First-principles data

According to the learned potential PET-MAD, AgTeS (space group P213) has an energy above the crystal of the most stable alternative structure found, with both relaxed and evaluated by a machine-learned potential of 8 meV/atom. At the r2SCAN meta-GGA level, YKI₃ (space group P6₃22) shows an E_form of -1.52 eV/atom. At the GW (G₀W₀@r2SCAN) level, GaRbSe₂ (space group C2/c) (start: r²SCAN) shows a calculated bandgap of 4.11 eV. At the r2SCAN meta-GGA level, Ta₅Se₂ (space group I4/mmm) shows a charge-current spin polarization Pj (majority spin positive) of 0.0 %, a minimum plasma frequency over all directions of 2.25 eV, a maximum directional plasma frequency ωp,max of 4.30 eV, a ρ0λ of 15.8 10⁻¹⁶ Ω m², a resistivity times electron mean free path along the axis where the product is smallest of 12.0 10⁻¹⁶ Ω m² and a ρ × λ (worst-case axis) of 45.3 10⁻¹⁶ Ω m². At the r2SCAN+rVV10 level, SnS₂ (space group Pnnm) shows an E_form of -0.37 eV/atom. When SnS2 (berndtite, P-3m1) is measured, the formation enthalpy is -40 kcal/mol. At the HSE06 hybrid DFT level, SnAuTb₃S₇ (space group P6₃) (remark: 4f levels left out) shows a calculated bandgap of 2.54 eV. According to r2SCAN meta-GGA, Pb2UO5 (space group C2/c) has a decomposition energy ΔEd (compound minus competing phases) of 12 meV/atom. At the Boltzmann equation in r2SCAN level, Ba2La2ZnW2O12 (space group R-3) shows a directionally averaged lattice thermal conductivity κL at room temperature from the r2SCAN phonon BTE of 2.27 W/mK. According to r2SCAN+rVV10, KSn2SbTe4 (space group R-3m) has an E_form of -0.45 eV/atom. According to r2SCAN meta-GGA, LuLa₃O (space group Pm3̄m) has a volumetric mass density of 7.30 g/cm³, a decomposition energy ΔEd (compound minus competing phases) of 45 meV/atom, an atomization energy per atom of 5.02 eV/atom and a N(EF) of 0.73 per eV per atom. According to r2SCAN+rVV10, Mn₂SrP₂ (space group P3̄m1) has a hole effective mass in the heaviest direction of 1.71 mₑ, a VB1–VB2 splitting at the VBM of 0.00 eV, a closest approach in energy of the next band to the lowest conduction band in the vicinity of the CBM of 1.07 eV and a minimum splitting between the top two valence bands near the VBM of 0.00 eV. At the r2SCAN, of the electrons alone, at long wavelengths level, ThGeO₄ (space group I4₁/a) shows a refractive index n of 2.028 and a birefringence Δn of 0.000. In experiments on ThGeO4 (I41/amd), the refractive index is 1.954 (at 589 nm, along c, polarizing microscope). According to GGA-PBEsol, AlYGe (space group Cmcm) has an electron-phonon resistivity at 300 K of 18.8 μΩ cm. According to r2SCAN meta-GGA, GaLiKCsF₆ (space group P4/nmm) has a volumetric mass density of 4.17 g/cm³, a decomposition energy ΔEd (compound minus competing phases) of 19 meV/atom and an atomization energy per atom of 4.21 eV/atom. According to r2SCAN meta-GGA, PbSiTeO₆ (space group P312) has a conduction-band effective mass of 0.52 mₑ. According to r2SCAN+rVV10, NaBe2(BO3)F2 (space group R-3c) has a lowest zone-center optical phonon frequency of 29 cm-1 and a highest optical phonon frequency for q → 0 including the nonanalytic term of 1430 cm-1. At the r2SCAN meta-GGA level, Pd₄RhScH₄ (space group Cmmm) shows an E_form of -0.37 eV/atom. According to r2SCAN meta-GGA, TaAgO₃ (space group C2/c) has a calculated bandgap of 2.38 eV. At the HSE06 hybrid DFT level, Au₃Na₇O₂ (space group I4/mmm) shows a calculated bandgap of 1.90 eV. At the GGA-PBEsol level, In₄Ti₃ (space group P4/mbm) shows a minimum plasma frequency over all directions of 1.78 eV, a maximum directional plasma frequency ωp,max of 2.28 eV, a Fermi velocity (RMS average) of 1.70 10⁵ m/s, a ρ0λ of 25.5 10⁻¹⁶ Ω m², a resistivity times electron mean free path along the axis where the product is smallest of 19.1 10⁻¹⁶ Ω m² and a ρ × λ (worst-case axis) of 30.5 10⁻¹⁶ Ω m². According to r2SCAN+rVV10, SnCrTlS₄ (space group Pm) has a calculated bandgap of 0.89 eV. According to DFT-LDA, HgLi₂Cl₄ (space group I4̄2m) has a magnetic moment per atom of 0.00 μ_B/atom. At the G0W0 with spin-orbit coupling level, GaPO₄ (space group I4̄) shows a calculated bandgap of 8.58 eV. When GaPO4 (P3121) is measured, the band gap is 7.1 eV. At the r2SCAN meta-GGA level, BeBC₃N₃ (space group R3m) shows an E_form of -0.07 eV/atom.